Q: What does DFT-PBEsol give for monoclinic triiron tetraselenide (C2/m, no. 12) (NM calculation)?
A: The length of lattice vector a is 11.51 angstrom, the unit-cell edge length b is 3.491 angstrom, the cell length c is 5.937 angstrom, the mass per unit volume is 7.661 g/cc and the mean nearest-neighbour distance is 2.346 angstrom.
As measured, Fe3Se4 (C2/m) has b = 3.53 Å (diffraction, on the paper's own axes). As measured, Fe3Se4 (monoclinic, pseudo NiAs type, C2/m) has a density of 6.52 g/cm³ (powder, 293 K, X-ray density from cell, neutron diffraction).

Task: estimate the DFT-PBEsol result for orthorhombic Cr₂MoN₄W (Pmm2, no. 25) (biaxially strained by +1.5% in the (001) plane).
Answer: length of lattice vector a 2.839 angstrom, unit-cell edge length b 5.503 angstrom, cell length c 4.744 angstrom, mass per unit volume 9.854 g/cc, mean nearest-neighbour distance 2.067 angstrom and minimum distance from N to its nearest neighbors 2.050 angstrom